First-principles data

Formula; Symmetry; Method; Volume [Å³/atom]; experiment
Tl2Sn2S3; C2/c, no. 15; r²SCAN+rVV10; 27.3; -
LiUO2(BO3); P21/c; r²SCAN; 12.6; volume = 12.58 Å³/atom (diffraction)
ordered MgSn0.5Si0.5P2; I-4, no. 82; r²SCAN; 22.9; -
RhO2; P4_2/mnm, no. 136; r²SCAN; 10.4; -
KYb(CO3)2; C2/c, no. 15; r²SCAN; 12.7; -
Ba2Ta6O15(SeO3)2; C2/m, no. 12; r²SCAN; 14.5; -
Y4TiSi2O9F6; Cmcm; r²SCAN; 12.6; volume = 12.71 Å³/atom (diffraction)
Gd6BiO12; R-3, no. 148; r²SCAN; 14.5; -
Sr4Mn3Ge3O15; P6_3/m, no. 176; r²SCAN+U; 13.4; volume = 13.28 Å³/atom (293 K, diffraction)
SnClF; Pnma; r²SCAN+rVV10; 22.1; volume = 22.59 Å³/atom (diffraction)
Mn2FeF6; P4_2/mnm, no. 136; r²SCAN+U; 12.9; -
CaO2; C2/c, no. 15; r²SCAN; 12.7; -
AgPdF3; P21/m; r²SCAN; 14.1; -
CdVO3Cl; Pnma; r²SCAN; 16.5; -
cubic antiperovskite Ca3GeO; Pm-3m; r²SCAN; 20.8; volume = 21.14 Å³/atom (diffraction)
ScTeS; Cmcm, no. 63; r²SCAN+rVV10; 24.9; -